DFT results

| Compound | Space group | Case | Method | Result | expt. |
|---|---|---|---|---|---|
| cubic lead monoxide | #225 | - | MACE-MPA-0 (machine-learned potential) | volume per atom 18 Å^3/atom | PbO (P4/nmm): volume = 19.63 Å³/atom (78 K, diffraction) |
| Hf2NbCo9 | R-3m | - | PBEsol | DOS near EF (about ±0.4 eV) 1.394 states/eV per atom | - |
| monoclinic NaAuSe₂ | #12 | - | PBEsol | lattice constant a 9.533 Å; b lattice parameter 3.784 Å; lattice parameter c 6.864 Å; ρ_calc 6.081 g/cc; mean distance to the closest neighbouring atom 2.615 Å; interaxial angle β in the conventional cell 123.5 degrees | - |
| rhombohedral Sc₄Se₃Te₃ | #166 | under biaxial strain of -0.75% in the (0001) plane | r²SCAN+D3(BJ) | CBM effective mass 0.56 m_0 | - |